marcasite-type ruthenium dinitride (uniaxial strain ∥ [001]: +3%) was studied in r²SCAN, where its V/N equals 9.1 Å3/atom.
Within r²SCAN, GaHf$_2$Ni in #123 is found to have a V/N of 16.8 Å3/atom.
molybdenum (uniaxial strain ∥ [110]: +0.5%) was studied in r²SCAN, where its V/N equals 15.7 Å3/atom. Experiment gives unstrained Mo (Im-3m) a volume of 15.59 Å³/atom (diffraction).
BiHf$_2$NaO$_6$ in #44 was studied in SCAN+rVV10, where its V/N equals 12.9 Å3/atom.
Yb2O2Se in P-3m1 was studied in MACE-MPA-0 (machine-learned potential) (remark: doubtful: it relaxed to a cell whose proportions differ from the given one's by over 8%), where its V/N equals 18.8 Å3/atom. Measurements on it find a volume of 16.41 Å³/atom (diffraction).
Within HISS+SOC, ordered SrSe$_{0.25}$Te$_{0.25}$S$_{0.5}$ in #65 is found to have a V/N of 30.7 Å3/atom.
As$_6$B$_7$N in #146 was studied in r²SCAN, where its V/N equals 12.3 Å3/atom.
Within rigid-ion Morse (force field), ordered Mg$_{0.75}$Zn$_{0.25}$O in #221 (under 5 GPa) is found to have a V/N of 9.2 Å3/atom.